{"formula": "fluorite-type BaF2", "case": "at 8 GPa", "xc": "PET-OMAD-S (machine-learned potential)", "remark": "without LO-TO splitting", "highest optical phonon frequency at Γ [cm⁻¹]": 283, "lab value": "BaF2 (fluorite, Fm-3m) at ambient pressure: highest zone-centre phonon 240.9 cm⁻¹ (single crystal, 300 K, Raman spectroscopy)"}
{"formula": "TaGe", "sg": "P63/mmc", "xc": "MACE-MPA-0 (machine-learned potential)", "formation energy [eV per atom]": 0.42}
{"formula": "fcc Cu", "xc": "PET-OMAD-S (machine-learned potential)", "vL (polycrystal) [km s⁻¹]": 4.869, "shear sound speed (polycrystalline) [km s⁻¹]": 2.354, "Debye temperature from elastic wave velocities [K]": 350.8, "lab value": "longitudinal speed of sound 4560 m/s, transverse speed of sound 2.27 km/s (approximate), Debye temperature 343 K (compiled low-temperature limit)"}
{"formula": "tetragonal ZrH2", "xc": "PBEsol", "e-ph resistivity at room temperature (I ∥ ab) [uOhm cm]": 12.88, "c-axis ρe-ph at room temperature [uOhm cm]": 12.26, "λep": 0.185, "electron mean free path λ (300 K) [nm]": 16.54}